When epsilon-iron monosilicide is calculated with HSE06+D3, the spin moment of Fe is 1.86 μB.
When chalcopyrite zinc germanium arsenide is calculated with HSE06, the calculated band gap is 1.0 eV. Measurements on it find a band gap of 1.15 eV (chalcopyrite, 300 K).
When γ-germanium nitride (space group Fd-3m) is calculated with r2SCAN+D4, the calculated band gap is 2.7 eV.
We ran BEEF-vdW on cubic Pt3Tm (space group Pm-3m) (remark: 4f moments left out) and found that its net moment is 0.0 μB per atom.
When ZnAl2O4 spinel (space group Fd-3m) is calculated with optB88-vdW, the energy of formation is -2.9 eV per atom. Experiment gives it a formation enthalpy of -2067 kJ/mol (cubic).
We ran OFR2 on A15 niobium-germanium (space group Pm-3n) and found that its net moment is 0.0 μB per atom.
When tetragonal cerium tetraboride (space group P4/mbm) is calculated with BLYP, the volume is 11 Å³ per atom. In the lab, it shows a volume of 10.62 Å³/atom (diffraction).
When tetragonal Au2Hf (space group I4/mmm) is calculated with BLYP, the net moment is 0.0 μB per atom.
When tetragonal lithium hydroxide (space group P4/nmm) is calculated with rev-vdW-DF2, the volume is 9 Å³ per atom. Experiment gives it a volume of 9.08 Å³/atom (diffraction).
When Ti2Ga (space group P63/mmc) is calculated with LDA, the net moment is 0.0 μB per atom.
We ran PBE0 on paraelectric rubidium dihydrogen phosphate (space group I-42d) and found that its energy of formation is -1.9 eV per atom. When it is measured, the formation enthalpy is -1569.7 kJ/mol (298 K).
We ran GGA-PBEsol on orthorhombic Be4H2O9Si2 (space group Cmc21) and found that its lattice constant a is 8.710 Å, its lattice constant b is 15.187 Å and its lattice constant c is 4.569 Å. Measurements on Be4H2O9Si2 (Cmc21) find a = 8.713, b = 15.268, c = 4.568 Å (diffraction, on the paper's own axes).
We ran HSEsol on alpha-BeCl2 (space group Ibam) and found that its lattice constant a is 5.654 Å, its lattice constant b is 10.493 Å and its lattice constant c is 5.192 Å. As measured, it has a = 5.285, b = 9.807, c = 5.227 Å (diffraction, on the paper's own axes).
We ran rVV10 on zinc-blende cadmium sulphide and found that its bulk modulus is 55 GPa. When CdS (greenockite, P63mc) is measured, the bulk modulus is 60.7 GPa (single crystal, 298 K, adiabatic, constant electric field).
We ran RPBE on alpha-germanium and found that its isotropic shear modulus is 44.0 GPa, its isotropic Young's modulus is 104 GPa, its isotropic Poisson's ratio is 0.181, its elastic constant C11 is 98.0 GPa, its elastic constant C12 is 32.2 GPa and its elastic constant C13 is 32.2 GPa. In the lab, it shows a shear modulus of 55.3 GPa, a Young's modulus of 132 GPa, a Poisson's ratio of 0.28, a C11 of 129.2 GPa (single crystal, 293 K, ultrasonic) and a C12 of 48.3 GPa (diamond, 300 K).
When orthorhombic GeIr (space group Pnma) is calculated with r2SCAN0, the lattice constant a is 5.559 Å, the lattice constant b is 3.500 Å and the lattice constant c is 6.258 Å. In the lab, it shows a = 5.605, b = 3.484, c = 6.296 Å (orthorhombic MnP-type, Pnma setting, single crystal X-ray diffraction, on the paper's own axes).
We ran r2SCAN+rVV10 on CsSnI3 (space group Pnma) (remark: it relaxed far from the starting structure) and found that its lattice constant a is 8.816 Å, its lattice constant b is 12.326 Å and its lattice constant c is 8.381 Å. As measured, CsSnI3 (Pnma) has a = 10.35, b = 4.763, c = 17.684 Å (300 K, X-ray diffraction, on the paper's own axes).
We ran revPBE+D3 on Ba2YCu3O7 (space group Pmmm) and found that its bulk modulus is 117 GPa. When it is measured, the bulk modulus is 125 GPa (adiabatic; optimal oxygen content, O7-δ).
When B3 beryllium sulfide is calculated with HSE06, the calculated least direct gap is 6.81 eV.
We ran vdW-DF3-opt2 on orthorhombic CaMn2O4 (space group Pbcm) and found that its longitudinal speed of sound is 6.70 km/s, its transverse speed of sound is 3.88 km/s and its Debye temperature is 577 K.
When orthorhombic zinc monoarsenide (space group Pbca) (on the r2SCAN structure) is calculated with QSGW with the vertex, the calculated band gap is 0.9 eV. In the lab, ZnAs (Pbca) shows a band gap of 0.9 eV (diffuse reflectance).
When A15 trivanadium silicide is calculated with BEEF-vdW, the isotropic shear modulus is 54.5 GPa, the isotropic Young's modulus is 150 GPa, the isotropic Poisson's ratio is 0.374, the elastic constant C11 is 250 GPa, the elastic constant C12 is 172 GPa and the elastic constant C13 is 172 GPa. Measurements on V3Si (Pm-3n) find a Young's modulus of 213 GPa (ultrasonic), a Poisson's ratio of 0.298, a C11 of 287.3 GPa (A15, single crystal, 298 K) and a C12 of 120.9 GPa (A15, single crystal, 298 K).
We ran B3LYP on hexagonal O6RbScSe2 (space group P63mc) and found that its lattice constant a is 5.654 Å and its lattice constant c is 12.911 Å. In the lab, it shows a = 5.593, c = 12.233 Å (298 K, diffraction).
When monoclinic nickel diphosphide is calculated with GGA-PBEsol, the energy of formation is -0.4 eV per atom. As measured, it has a formation enthalpy of -30.9 kcal/mol (298 K).